Simulation summary

SCAN predicts that a (110)-oriented surface of zinc-blende BP (space group F-43m) (8.0 Å thick film) has a calculated band gap of 0.83 eV. As measured, bulk BP (F-43m) has a band gap of 2.0 eV (298 K).
DFT (PBEsol) predicts that Cd3ZnTe4 (space group Cm) has a calculated band gap of 0.74 eV.
DFT-LDA predicts that a (001)-oriented surface of scheelite-type PbWO4 (5.8 Å thick film) has a calculated band gap of 2.53 eV. Experimentally, bulk PbWO4 (I41/a) has a band gap of 4.7 eV (thermoluminescence and photocurrent).
PBE+D3(BJ) predicts that the (101) surface of Bi2O2S (space group I4/mmm) (7.3 Å film) has a calculated band gap of 2.05 eV.
PBE0@PBE gives Sn2GeSiO8 (space group I-4) a calculated band gap of 4.13 eV.
hybrid DFT (HSE06) predicts that a 2D slab of bulk Janus 3R-MoSSe (2-layer stack) has a calculated band gap of 1.44 eV. As measured, MoSSe (Janus 1H monolayer, P3m1) has an optical gap of 1.75 eV (monolayer, 77 K, photoluminescence).
HSE06@PBE gives the (11-20) surface of LuF3 (space group P-3m1) (3.9 Å film) a calculated band gap of 9.95 eV.
rev-vdW-DF2 predicts that a (10-10)-oriented surface of scandium indium nitride Sc2InN3 (space group P-3m1) (11.2 Å thick film) has a calculated band gap of 0.20 eV.
HSE06@PBE gives a (11-20)-oriented surface of ZnSiN2 (space group P3m1) (7.6 Å thick film) a calculated band gap of 2.53 eV.
HSE03 gives a (11-20)-oriented surface of SiGe (space group P3m1) (film thickness: 7.9 Å, termination: H) a calculated band gap of 1.71 eV. In the lab, Si0.5Ge0.5 (alloy, amorphous) shows an optical gap of 1.43 eV (film, hydrogenated a-Si,Ge:H, about 50 at.% Ge, magnetron sputtered, Tauc plot).
HSE06@PBE predicts that a (001)-oriented surface of zinc sulfide ZnS (space group P42/mnm) (15.2 Å thick film) has a calculated band gap of 3.53 eV. In experiments on bulk ZnS (phase not stated), the band gap is 3.68 eV (bulk, approximate value).
HSE06@PBE predicts that the (100) surface of β-AlGaO3 (space group C2/m) (5.9 Å film) has a calculated band gap of 4.70 eV. Experiment gives AlGaO3 (alloy, R-3c) a band gap of 6.45 eV (film, XPS energy-loss onset).
PW91 gives the (010) surface of IrCo2Al (space group Immm) (8.2 Å film) a calculated band gap of 0.00 eV.
hybrid DFT (HSE06) gives ilmenite-type LiTaO3 a calculated band gap of 6.05 eV. As measured, LiTaO3 (R3c) has a band gap of 4.7 eV.
BLYP gives a (11-20)-oriented surface of gold aluminum telluride AuAlTe2 (space group P3m1) (8.8 Å thick film) a calculated band gap of 1.14 eV.
DFT (PBEsol) predicts that a (100)-oriented film of titanium oxide TiO2 (roughly 9 Å in thickness, outermost O sites occupied by Se) has a calculated band gap of 0.00 eV.
DFT (PBEsol) gives the strontium zirconium oxide SrZrO2 (space group R3m) a calculated band gap of 0.28 eV.
LDA (VWN) predicts that a (10-10) film of PdTe2 (about 10 Å thick) has a calculated band gap of 0.00 eV.
DFT (PBE) gives a (100)-oriented surface of SnSiO4 (space group Pmn21) (6.0 Å thick film) a calculated band gap of 1.29 eV.
HSE06@PBE gives a (110)-oriented surface of B3 AlP (9.7 Å thick film) a calculated band gap of 1.74 eV. Measurements on bulk AlP (cubic, F-43m) find a band gap of 2.4 eV (298 K).
DFT-LDA predicts that a sheet of Bi2Te3 (space group R-3m) (3 layers) has a calculated band gap of 0.44 eV. In the lab, Bi2Te3 (rhombohedral tetradymite, R-3m) shows a band gap of 0.14 eV (film, 10 layers, 300 K, ARPES).
r²SCAN+rVV10 gives the potassium lanthanum titanium oxide KLaTi2O6 (space group I-42m) a calculated band gap of 2.35 eV.
DFT (PBE) predicts that a (001)-oriented surface of diamond cubic Si (space group Fd-3m) (film thickness: 9.5 Å, termination: H) has a calculated band gap of 1.32 eV. In the lab, bulk Si (Fd-3m) shows a band gap of 1.17 eV (0 K).
DFT (PBEsol) predicts that a (110)-oriented surface of YVRu2 intermetallic (space group P4/mmm) (8.7 Å thick film) has a calculated band gap of 0.00 eV.